First-principles data

Task: estimate the r2SCAN+rVV10 result for TaReS2Te2 (P3m1) (-1.5% biaxial strain in the (0001) plane).
Answer: DOS within ~0.2 eV of E_F 0.839 states/eV per atom

Task: estimate the GFN1-xTB (tight binding) result for WMoS2Se2 (P-6m2) (+1.2% biaxial strain in the (0001) plane) (remark: doubtful: it relaxed to a cell whose proportions differ from the given one's by over 8%).
Answer: minimum optical phonon frequency ω_min at the Γ point (imaginary modes negative) 23.39 cm-1

Task: estimate the PBE result for AlTiBi₂O₆ (Fm3̄m) (at 9 GPa).
Answer: theoretical energy band gap 0.00 eV

Q: What does r2SCAN+rVV10 give for Ga₃In₂Sb₅ (R3m) (remark: doubtful: it includes the strain energy of another functional's geometry)?
A: The enthalpy of formation is -0.18 eV per atom.

Task: estimate the GLLB-SC result for ZnMgO₂ (Pm) (+1% biaxial strain in the (010) plane).
Answer: reciprocal of the direction-averaged inverse hole effective mass 1.155 m_0

Task: estimate the PET-OMat-S (machine-learned potential) result for chalcopyrite SnZnAs₂ (I4̄2d) (remark: without LO-TO splitting).
Answer: ω_max(Γ) 225 cm-1

Q: What does r2SCAN0 give for ScPO₄ (I4̄) (on the lattice of AlPO4)?
A: The theoretical energy band gap is 8.49 eV.
Measurements on unstrained ScPO4 (I41/amd) find an optical gap of 7.5 eV (powder, exciton peak in VUV luminescence excitation spectrum).

Q: What does PBE give for empressite (AgTe) (-3.6% biaxial strain in the (001) plane)?
A: The atomic volume is 26.7 Å3/atom.
As measured, unstrained AgTe (Pnma) has a volume of 25.74 Å³/atom (diffraction).

Q: What does r2SCAN+rVV10 give for In₃Sc₂Y₃N₈ (Cm)?
A: The enthalpy of formation is -1.34 eV per atom.

Task: estimate the PBE+D3(BJ) result for ReTaSe₄ (P6̄m2) (at 1 GPa).
Answer: relative volume variation -2.062 %

Task: estimate the PBE+D3(BJ) result for InTe (R3m) (+2.4% biaxial strain in the (0001) plane).
Answer: atomic volume 35.8 Å3/atom
In experiments on unstrained InTe (Fm-3m), the volume is 29.22 Å³/atom (diffraction).

Q: What does r2SCAN give for MgZnGe2O6 (R3)?
A: The reciprocal of the direction-averaged inverse hole effective mass is 2.314 m_0.

Q: What does PET-MAD-S 1.6 (machine-learned potential) give for LiSbTe2 (R-3m)?
A: The minimum optical phonon frequency ω_min at the Γ point (imaginary modes negative) is 14.69 cm-1.

Task: estimate the PBE+D3(BJ) result for ReMo₂WSe₈ (Pmm2) (+2% biaxial strain in the (010) plane).
Answer: DOS within ~0.4 eV of E_F 0.246 states/eV per atom, total energy per atom referenced to zero strain 8.683 meV atom⁻¹ and avg. in-plane stress (+ = tension) 3.450 GPa

Q: What does optB88-vdW give for SnSiO4 (C2221)?
A: The CBM effective mass is 0.55 m_0.

Task: estimate the r2SCAN+D3(BJ) result for Na₅In₃O₄ (Pmm2) (+1% uniaxial strain along [010]) (remark: doubtful).
Answer: DOS within ~0.4 eV of E_F 0.119 states/eV per atom

Task: estimate the LDA result for GeSi2 (P-3m1) (+1% biaxial strain in the (0001) plane).
Answer: theoretical energy band gap 0.47 eV

Q: What does PBEsol give for TiSi2C3 (P63mc)?
A: The enthalpy of formation is -0.14 eV per atom.

Q: What does SevenNet-l3i5 (machine-learned potential) give for Cr3Si-type PtTi₃?
A: The atomic volume is 16.0 Å3/atom.
In the lab, it shows a volume of 15.91 Å³/atom (diffraction).

Q: What does WC give for Y₂CsCAs (P4mm) (+0.5% biaxial strain in the (001) plane)?
A: The theoretical energy band gap is 0.37 eV.

Task: estimate the HSE06 result for PbCsBr₂Cl (P4/mmm) (+2% biaxial strain in the (110) plane).
Answer: theoretical energy band gap 1.97 eV
In the lab, unstrained PbCsBr2Cl (alloy, Pnma) shows a band gap of 2.59 eV.

Task: estimate the PBEsol result for AgAuCu₂ (Pmm2) (-1% biaxial strain in the (001) plane).
Answer: maximum first-shell bond length around silver 2.792 Å and out-of-plane strain normal to (001) 1.113 %

Q: What does PBE give for Ta₂LiNaO₆ (R32) (remark: doubtful)?
A: The CBM effective mass is 0.59 m_0.

Q: What does PET-MAD-S 1.6 (machine-learned potential) give for SiGe3 (P-4m2) (-2% biaxial strain in the (001) plane)?
A: The atomic volume is 21.6 Å3/atom.

Task: estimate the PBEsol result for Ga2PAs (P-4m2) (on the lattice of Al2PAs).
Answer: C13 49.65 GPa, C33 116.9 GPa, C44 59.63 GPa, Poisson's ratio (Hill) 0.230, polycrystalline longitudinal sound velocity 5.364 km/s and polycrystalline shear wave velocity 3.176 km/s

Task: estimate the MACE-MPA-0 (machine-learned potential) result for Mg2CdZnSe4 (R-3m).
Answer: shear modulus (VRH average) 27.40 GPa, isotropic Young's modulus in the Voigt–Reuss–Hill (VRH) scheme 71.86 GPa, C11 102.0 GPa, C12 48.18 GPa, C13 40.36 GPa and C33 109.4 GPa

Q: What does WC give for HfWTi2O8 (Imm2) (remark: doubtful: it includes the strain energy of another functional's geometry)?
A: The enthalpy of formation is -2.85 eV per atom.

Q: What does PBE give for hexagonal close-packed V?
A: The minimum optical phonon frequency ω_min at the Γ point (imaginary modes negative) is -131.7 cm-1.

Q: What does PBE give for 3C-SiC (F4̄3m) (-1% uniaxial strain along [001])?
A: The theoretical lowest direct bandgap is 4.516 eV.
Experimentally, unstrained SiC (3C, F-43m) has a smallest direct gap of 6.0 eV (298 K).

Task: estimate the TPSS result for Hg₃BeO₄ (I4̄2m).
Answer: theoretical energy band gap 0.00 eV

Task: estimate the PBEsol result for an atomically thin sheet of GaInSe₂ (+0.75% biaxial strain in its plane).
Answer: total energy per atom referenced to zero strain 0.691 meV atom⁻¹ and average in-plane stress (tensile positive) 0.586 N/m

Q: What does PBE give for HfWO4 (Pc)?
A: The DOS within ~0.4 eV of E_F is 0.365 states/eV per atom.